Computed values

Task: estimate the r2SCAN result for Mg₄Zr₃ in #166.
Answer: mean atomic volume 23.1 Å3/atom

Q: What does r2SCAN+rVV10 give for Ag₂BiCuSe₄ in #82?
A: The mean atomic volume is 26.1 Å3/atom.

Q: What does r2SCAN give for orthorhombic praseodymium gallate?
A: The mean atomic volume is 11.7 Å3/atom.

Q: What does HSE06 give for Mg₂Si₂As₃P in #5?
A: The mean atomic volume is 22.7 Å3/atom.

Task: estimate the vdW-DF-cx result for Ca₂ScO₃ in #71.
Answer: mean atomic volume 12.4 Å3/atom

Q: What does r2SCAN+U give for Ba₂CaCuV₂F₁₄ in #15?
A: The mean atomic volume is 13.7 Å3/atom.

Q: What does r2SCANh give for chalcopyrite MgSnAs2 in I-42d?
A: The mean atomic volume is 27.4 Å3/atom.

Q: What does r2SCAN+rVV10 give for Bi4Te3S3 in R3m?
A: The mean atomic volume is 30.3 Å3/atom.

Task: estimate the r2SCAN+rVV10 result for Ga₄S in #87.
Answer: mean atomic volume 17.8 Å3/atom

Q: What does r2SCAN give for CdSnGeAsP in P1?
A: The mean atomic volume is 24.1 Å3/atom.

Task: estimate the r2SCAN result for SrAg2Bi2 in P4/nmm.
Answer: mean atomic volume 28.4 Å3/atom

Q: What does HSE06 give for tetragonal strontium molybdate?
A: The mean atomic volume is 14.8 Å3/atom.
Experimentally, it has a volume of 14.71 Å³/atom (diffraction).

Q: What does r2SCAN give for pyrite-type platinum pernitride?
A: The mean atomic volume is 9.3 Å3/atom.

Q: What does r2SCAN give for Ba₄P in #43?
A: The mean atomic volume is 55.0 Å3/atom.

Q: What does r2SCAN give for Hf₆In₂N in #164?
A: The mean atomic volume is 19.5 Å3/atom.

Task: estimate the r2SCAN result for BaCu2Ge in R-3m.
Answer: mean atomic volume 22.0 Å3/atom